First-principles data

CdSb (space group F-43m, no. 216) by PW91 (remark: doubtful: it includes the strain energy of another functional's geometry) → total-energy difference E − E_Pbca 215.3 meV atom⁻¹
VPt2Se4Te2 (space group P-3m1), +2% biaxial strain in the (0001) plane by PBE+D3(BJ) → average DOS within approximately ±0.2 eV of the Fermi level 0.534 states/eV per atom, spin polarization near EF 68.55 %, largest atomic spin magnetic moment 1.714 μ_B, E_strain 7.306 meV atom⁻¹, average of the two in-plane principal stresses (tension taken as positive) 2.680 GPa
Al5InAs6 (space group P3m1, no. 156), shear strain of +1.2% between the [1-100] and [11-20] directions by GGA-PBEsol (remark: doubtful) → ε∞ (isotropic average) 10.34, long-wavelength index of refraction (isotropic average) 3.215
Ta2LiRbO6 (space group Pmm2, no. 25), uniaxial strain ε = +1% along [100] by SCAN → calculated lowest direct band-gap energy E_dir 2.691 eV
Al2ZnO4 spinel (space group Fd-3m, no. 227), uniaxial strain ε = -1.6% along [001] by GGA-PBE → calculated lowest direct band-gap energy E_dir 3.865 eV
KLiTe2 (space group P63/mmc) by PET-OMAD-S (machine-learned potential) (remark: without LO-TO splitting) → highest phonon wavenumber at q = 0 (without LO–TO splitting) 200 cm⁻¹
WTeS6 (space group P4/mmm) by GGA-PBE (remark: doubtful: it includes the strain energy of another functional's geometry) → ΔHf 0.43 eV per atom
PbSi5 (space group P3m1, no. 156) by PET-OMat-S (machine-learned potential) → atomic volume 23.4 Å^3/atom
Sr3HfMn2O9 (space group P4mm), -2.25% biaxial strain in the (001) plane, other dimensions held by DFT-LDA → magnetization M 0.01 μB/atom
antiperovskite PdMn3N (space group Pm-3m, no. 221), spin-paired calculation by GGA-PBE → atomic volume 10.8 Å^3/atom; vs experiment: PdMn3N (Pm-3m): volume 12.60 Å³/atom (diffraction)
ZnCdSe2 (space group P3m1, no. 156), under 2 GPa by PBE0@PBE → calculated lowest direct band-gap energy E_dir 2.436 eV; vs experiment: ZnCdSe2 (alloy, F-43m) at ambient pressure: band gap 2.1 eV (experimental value quoted from Adachi's 2009 compilation)
NbTaP2 (space group Pmma, no. 51) by r2SCAN+SOC → average DOS within approximately ±0.2 eV of the Fermi level 0.560 states/eV per atom
Cd4HgS3Se2 (space group Cm, no. 8), with the lattice vectors of HgZn4S3Se2 by GGA-PBEsol → calculated lowest direct band-gap energy E_dir 0.474 eV
CoRhLu2C2 (space group Pmmm, no. 47), -0.75% equibiaxial strain in (100) by GGA-PBEsol → a 3.564 Å, b 3.744 Å, c-axis length 6.387 Å, density 10.44 g/cc, mean nearest-neighbor separation 2.023 Å, distance from lutetium to the closest atom in its first coordination shell 2.414 Å
Cs3Bi2Br9 (space group P-3m1) by PET-MAD-S 1.6 (machine-learned potential) → atomic volume 39.6 Å^3/atom; vs experiment: volume 38.79 Å³/atom (diffraction)
rutile GeO2 (space group P4_2/mnm, no. 136), uniaxial strain ε = +0.75% along [001] by GGA-PBEsol → avg. transverse strain εT -0.268 %
BN (space group Fmm2, no. 42), uniaxial strain ε = -1% along [001] by GW (G0W0 from PBEsol) → calculated lowest direct band-gap energy E_dir 6.263 eV; vs experiment: BN (hexagonal (layered), P63/mmc): smallest direct gap 6.42 eV (film, 300 K, photocurrent excitation spectroscopy)
Ti2HfN3 (space group I4/mmm, no. 139), +1.5% equibiaxial strain in (001) by GGA-PBE → (001) out-of-plane strain -0.624 %
wurtzite CdSe (space group P63mc) by GGA-PBEsol → hole effective mass mh* harmonically averaged over directions 0.158 m_0; vs experiment: hole mass 0.6 m_e (density-of-states)
Bi2PbTe4 (space group I-4m2, no. 119), under 3 GPa by PET-MAD-S 1.6 (machine-learned potential) → atomic volume 34.1 Å^3/atom
Mn3AgN (space group P-4m2), +2% biaxial strain in the (001) plane by vdW-DF-cx → calculated Eg 0.00 eV
MoHfGaAlO8 (space group Cm, no. 8), +2.4% equibiaxial strain in (010) by r2SCAN meta-GGA → maximum first-shell bond length around molybdenum 2.234 Å, (010) out-of-plane strain -1.449 %
Sn2Cr3Mo3 (space group R32, no. 155) by GGA-PBEsol → calculated Eg 0.00 eV
Mo4WZrN6 (space group P3m1, no. 156), uniaxial strain ε = -1.5% along [1-100] by r2SCAN meta-GGA → atomic volume 10.3 Å^3/atom
Zr2Ti2CN3 (space group R-3m), +1.5% biaxial strain in the (0001) plane by GGA-PBEsol → calculated Eg 0.00 eV
Ge2Bi2Te5 (space group R3m, no. 160), -1% equibiaxial strain in (0001) by rev-vdW-DF2 → E_strain 1.525 meV atom⁻¹, average of the two in-plane principal stresses (tension taken as positive) -0.743 GPa
In3PAsSb (space group P3m1, no. 156) by PET-OMat-S (machine-learned potential) → frequency of the lowest Γ-point optical mode (negative values denote imaginary frequencies) 30.28 cm⁻¹
TiMoCo2Si2 (space group P21/m) by GGA-PBEsol → atomic volume 12.5 Å^3/atom
Sn6Cu5Pt (space group C2/m, no. 12), +1% equibiaxial strain in (001) by GGA-PBE → average DOS within approximately ±0.4 eV of the Fermi level 0.335 states/eV per atom
Ga3PAs2 (space group P6_3mc, no. 186), biaxially strained by +1.6% in the (10-10) plane, cell otherwise fixed by GGA-PBEsol → electron effective mass m* 0.04 m_0
AlSc2N3 (space group Immm, no. 71) by PW91 → atomic volume 10.6 Å^3/atom
Si8Ge7C (space group F-43m, no. 216), biaxially strained by +2% in the (001) plane, cell otherwise fixed by GFN1-xTB (tight binding) → average DOS within approximately ±0.4 eV of the Fermi level 0.171 states/eV per atom, E_strain 8.985 meV atom⁻¹, average of the two in-plane principal stresses (tension taken as positive) 3.235 GPa